Simulation summary

| Formula | Space group | System | lab value | Functional | Remark | Theoretical energy gap [eV] |
|---|---|---|---|---|---|---|
| rhombohedral Li7TaO6 | R3 | +1.5% [11-20]/[1-100] shear strain | - | hybrid DFT (HSE06) | - | 6.13 |
| Fe2Co3PdNi2 | Cmmm | - | - | DFT (LDA) | - | 0.00 |
| Ga2Sc3N5 | I4/mmm | - | - | WC | - | 0.36 |
| triclinic C20H16 | P-1 | - | - | r2SCAN+D3(BJ) | doubtful: the cell isn't fully relaxed | 3.03 |
| rhombohedral VCrO2 | R-3m | moments aligned ↑↑↓ | - | DFT-PBEsol | - | 0.00 |
| monoclinic BiAsTe3 | C2/m | - | - | rVV10 | - | 0.00 |
| trigonal NaBaLaBr6 | P3 | +0.5% biaxial strain parallel to (0001) | - | hybrid DFT (HSE06) | - | 5.17 |
| rhombohedral HgZnSe2 | R3m | - | - | hybrid DFT (HSE06) | - | 0.76 |
| trigonal Ti3TaIn2C2 | P3m1 | - | - | DFT (r2SCAN) | - | 0.00 |
| rutile magnesium difluoride | P42/mnm | +3% biaxial strain parallel to (110) | unstrained MgF2 (P42/mnm): band gap 12.4 eV (reflectance) | hybrid DFT (HSE06) | - | 9.09 |
| orthorhombic carbon diselenide (CSe2) | Cmce | - | - | r2SCAN+D3(BJ) | - | 2.13 |
| tetragonal Ta2FeSi2 | P4/mbm | 4 GPa | - | DFT (r2SCAN) | - | 0.00 |
| tetragonal Cs5AuO2Te | P4/mmm | - | - | DFT (r2SCAN) | - | 1.36 |
| trigonal Ti3TaAl2C2 | P3m1 | - | - | vdW-DF3-opt2 | - | 0.00 |
| Ca6MoWO12 | R-3 | +1% uniaxial strain along [11-20] | - | hybrid DFT (HSE06) | - | 4.15 |
| Ga2AlB2N5 | R3m | - | - | vdW-DF3-opt2 | - | 2.87 |